Simulation summary

Compound  Symmetry  System  expt.  Functional  Result
YInSe2  R-3m, rhombohedral  -  -  PBEsol  E_f -1.29 eV/atom
Gd2AsO2  I4/mmm, tetragonal  -  -  r²SCAN  second-order elastic constant C13 35.46 GPa; second-order elastic constant C33 136.7 GPa; second-order elastic constant C44 13.56 GPa; largest local magnetic moment (spin contribution) 6.907 Bohr magnetons; Poisson's ratio from the Hill-averaged bulk and shear moduli 0.327; longitudinal sound speed in the polycrystalline material 4.011 km/s
Ru3PdAl4  Im-3m, cubic  -  -  PBEsol  density of states within about 0.4 eV of the Fermi energy 0.618 states/eV per atom; G_VRH 110.5 GPa; Young's modulus E in the Hill approximation 282.1 GPa; highest zone-center phonon frequency of the computed cell 353.6 cm^-1; energy relative to the composition-weighted average of PdAl and RuAl in their Pm-3m forms -52.84 meV atom⁻¹; Poisson's ratio from the Hill-averaged bulk and shear moduli 0.276
AuAs  P-3m1, trigonal  -  -  r²SCAN  density ρ 10.46 g/cm^3; average nearest-neighbor distance ⟨d_NN⟩ 2.469 Å; unit-cell parameter a 4.098 Å; c-axis length 5.934 Å; ⟨d_NN⟩ (Au site, 3-fold coordination) 2.542 Å
Ag8B3C  Pm-3m, cubic  -  -  PET-OMAD-S (machine-learned potential)  E_f 0.90 eV/atom
CdHg2Zn3S6  Pmm2, orthorhombic  -  -  r²SCAN  E_f -0.69 eV/atom
ScRhZn4  F-43m, cubic  -  -  LDA  refractive index difference n_e − n_o 0.000
Sb3AsO4F4  P1, triclinic  -  -  r2SCAN50  theoretical band-gap energy 7.02 eV
Ga4P2AsSb  I-4  -  -  r²SCAN  transverse acoustic velocity v_T in polycrystalline form 3.143 km/s; Θ_D (elastic) 365.6 K
W2SiGe  Pmmm, orthorhombic  in the unit cell of Ti2SiGe  -  HSE06  lowest zone-centre optic mode frequency (negative when imaginary) -118.7 cm^-1
Be2SeTe  I-42d, tetragonal  ε_biax = +2.25% in the (100) plane  -  r2SCAN+D3(BJ)  static k value 8.1
CsAgMgTe2  I-4m2, tetragonal  under uniaxial strain of -1.5% in the [100] direction  -  HSE06  theoretical minimum direct band gap 2.431 eV
GeSn4C  Cm, monoclinic  under an applied pressure of 3 GPa  -  LAK  density of states within about 0.2 eV of the Fermi energy 0.108 states/eV per atom
Cr2Se3  R-3c  -  Cr2Se3 (R-3): volume 19.49 Å³/atom (diffraction)  r²SCAN  mean atomic volume 20.0 Å³/atom
Y2SSe2  C2/m  -  -  PBEsol  E_f -1.98 eV/atom
wurtzite AlN  P63mc, hexagonal  sheared by +0.75% between the [0001] and [1-100] axes  -  r²SCAN  energy difference ΔE with respect to the unstrained lattice 0.224 meV atom⁻¹; σ_shear 0.930 GPa
ZrNi2P2  I4/mmm, tetragonal  ε_biax = -0.5% in the (100) plane  -  r²SCAN  density of states within about 0.2 eV of the Fermi energy 0.321 states/eV per atom; energy difference ΔE with respect to the unstrained lattice 0.652 meV atom⁻¹; average in-plane stress (tensile positive) -1.783 GPa
CsHO  Cmc21  on the lattice of RbHO  -  evGW0@r2SCAN  theoretical band-gap energy 6.12 eV
TaNiAl  Imma, orthorhombic  -  -  HSE06  lowest zone-centre optic mode frequency (negative when imaginary) 71.65 cm^-1
Zr3Ti6CN2  C2/m, monoclinic  -  -  PET-MAD-S 1.6 (machine-learned potential)  mean atomic volume 15.3 Å³/atom
Bi2GeO5  Cmc21  -0.75% biaxial strain in the (100) plane  Bi2GeO5 (orthorhombic, Cmc21): optical gap 3.35 eV (powder, nanostructure, from absorption edge near 370 nm, nanosheet microflowers, UV-vis diffuse reflectance)  vdW-DF-cx  theoretical minimum direct band gap 2.686 eV
Mg4AsSe2Cl  I4/mmm  -  -  r²SCAN  mean atomic volume 20.7 Å³/atom
MgZn2Se2Te  Cm, monoclinic  -  -  PBEsol  lowest zone-centre optic mode frequency (negative when imaginary) 57.50 cm^-1; Tr(κ_L)/3 at 300 K 8.829 W m-1 K-1; directionally averaged lattice thermal conductivity at 300 K without isotope scattering 9.110 W m-1 K-1
γ2′-AuCd  -  -  -  HSE06  theoretical band-gap energy 0.00 eV